DFT results

With r2SCAN0, we obtain for rock-salt TmAs (space group Fm-3m) an E_form of -1.9 eV/atom. When TmAs (Fm-3m) is measured, the formation enthalpy is -72.8 kcal/mol (NaCl structure).
With r2SCAN+D4, we obtain for CrOCl (space group #59) a unit-cell parameter a of 3.183 Å, a unit-cell edge length b of 3.851 Å and a c-axis lattice parameter of 7.756 Å. In the lab, it shows a = 3.179 Å (on the paper's own axes).